With DD-r2SCANH, we obtain for zinc-blende BeS (F-43m) (on the r2SCAN structure) a theoretical smallest direct band-gap energy E<sub>g</sub>,dir of 7.57 eV.
Calculations on Li<sub>2</sub>Mo<sub>2</sub>O<sub>11</sub>Se<sub>2</sub> (Pmn2<sub>1</sub>) with LDA yield a theoretical smallest direct band-gap energy E<sub>g</sub>,dir of 2.43 eV.
Calculations on 3R-copper aluminum dioxide with r2SCAN+D3 yield a low-frequency dielectric constant of 9.0. Measurements on CuAlO2 (R-3m) find a static permittivity of 9.3 (single crystal, in the basal plane, infrared reflectance and fringe fit).
With r2SCAN+rVV10, we obtain for CsOH (Cmc21) a crystal cohesive energy of 3.45 eV per atom.
With MS2, Reuss's bound, as under hydrostatic pressure, we obtain for rhombohedral dibismuth triselenide (R-3m) a bulk modulus of 15 GPa. Experiment gives it a bulk modulus of 32.9 GPa (powder, equation-of-state fit).
With vdW-DF3-opt2, we obtain for OsCa<sub>3</sub>LiO<sub>6</sub> (R-3c) a m<sub>spin</sub>(Os) of 1.19 μB. Experiment gives it an ordered moment of 2.2 μB (for Os, neutron powder diffraction).
With r2SCANh, we obtain for α-ThC2 (C2/c) a formation energy of -0.40 eV per atom. Experimentally, it has a formation enthalpy of -117 kJ/mol, or -0.404 eV/atom (α, monoclinic).
With PBE0, we obtain for monoclinic chromic chloride a theoretical band gap of 4.80 eV. Measurements on it find an optical gap of 3.1 eV (monoclinic layered, optical transmission).